Calculated properties

compound	symmetry	system	functional	remark	result	lab value
1T-TaS2	P-3m1	nanosheet, 3 monolayers	r2SCAN+D3(BJ)	-	cleavage energy 0.48 J/m2	-
CaMg2Bi2	P-3m1	(0001) surface plane, film 15.2 angstroms in thickness	GGA-PBE	-	surface energy 0.48 J/m2	-
ZrTi5N6	P-3m1	neutral missing N atom (V_N) (site 1 of 3), 48-atom simulation cell, with respect to the elemental phases	PET-OMAD-S (machine-learned potential)	-	formation energy 2.98 eV	-
SnReS3Se	P3m1	Sn-site W (W_Sn), 1 in every 4 substituted	SCAN	doubtful: it includes the strain energy of another functional's geometry	substitution energy -1.05 eV	-
Mg2ZnO3	Immm	neutral missing Zn atom (V_Zn), +1.5% biaxial strain in the (001) plane (cubic {110}), 30-atom supercell	PBE+D3(BJ)	-	net spin moment of the cell 1.998 μB; largest spin moment on one atom 0.183 μB	-
LiTi3S6	P-3m1	Ti-site Pb (Pb_Ti) (site 2 of 2), 1 in every 9 substituted	PET-OMat-S (machine-learned potential)	doubtful: it includes the strain energy of another functional's geometry	substitution energy 4.65 eV	-
RuFe2Ni	P4/mmm	-	GGA-PBE	-	net magnetic moment 1.68 μB/atom	-
CsMn2P2	I4/mmm	-	GGA-PBEsol	-	volume 20.4 Å³/atom	volume 23.87 Å³/atom (diffraction)
BaRh2AsP	I4mm	(100) surface, 7.9 Å film	PW91	doubtful: it includes the strain energy of another functional's geometry	surface energy 0.89 J/m2	-
Bi2TaNbSe8	-	nanosheet	LDA	doubtful: the cell and its end members may not have kept one structure	energy of mixing from BiTaSe4 and BiNbSe4 as such sheets -0.460 meV/atom	-
NbNiSi	F-43m	neutral Nb-on-Ni antisite (Nb_Ni), 24-atom supercell	GGA-PBEsol	doubtful	density of states within about 0.4 eV of the Fermi level 0.533 states/eV per atom	-
alpha-quartz SiO2	P3221	-	RPBE	doubtful: it includes the strain energy of another functional's geometry	formation energy -2.47 eV/atom	formation enthalpy -217 kcal/mol (α-quartz)
BaSi2	Pnma	Si-site In (In_Si) (site 3 of 3), 1 in every 16 substituted	GGA-PBEsol	-	lattice constant a 8.916 Å; lattice constant b 6.725 Å; lattice constant c 11.33 Å; mean distance from the doped site to its 3 nearest neighbours 2.798 Å; change in volume per atom 0.917 %	-
CaF2-type NiSi2	-	Si-site Sb (Sb_Si), 1 in every 16 substituted	GGA-PBE	-	density of states within about 0.4 eV of the Fermi level 0.319 states/eV per atom	-
MgZnTe2	P3m1	(11-20) surface plane, film 6.7 angstroms in thickness	PW91	-	ionization energy 5.65 eV	-
vacancy-ordered double perovskite Cs2SnI6	-	(1 1 1) surface plane, film 20.9 angstroms in thickness	PBE0@PBE	-	calculated band gap 1.83 eV	-
WMoSe2S2	P3m1	Se-site Bi (Bi_Se) (next to 3 W), 1 in every 8 substituted	r²SCAN	doubtful: the moment doesn't fit the electron count, so bands are partly filled on this k-mesh	net spin moment of the cell 0.872 μB; largest spin moment on one atom 0.130 μB	-
Co3ZnSi5	P3m1	(11-20) surface plane, film 5.7 angstroms in thickness	WC	-	density of states within about 0.2 eV of the Fermi level 0.578 states/eV per atom	-
HfSnS2SeTe	-	nanosheet	GGA-PBEsol	doubtful	work function 5.29 eV	-
wurtzite GeC	-	(10-10) surface plane, 8.4 Å layer with hydrogen surface passivation	r²SCAN	-	ionization energy 4.54 eV	-
NiCoO2	R-3m	(11-20) surface plane, film 7.0 angstroms in thickness	r²SCAN	-	work function 4.54 eV	-
simple cubic Ge	Pm-3m	(1 1 1) surface plane, film 6.2 angstroms in thickness	GGA-PBEsol	-	work function 4.72 eV	Ge (Fd-3m): work function 4.8 eV (single crystal, (111) face, photoelectric)
RuIr2NiAl4	R-3m	-	SevenNet-0 (machine-learned potential)	-	volume 13.5 Å³/atom	-
InSb	-	Sb-site Se (Se_Sb), 1 in every 16 substituted	GGA-PBE	-	lattice constant a 6.636 Å; mean distance from the doped site to its 4 nearest neighbours 2.847 Å; change in volume per atom -0.180 %	-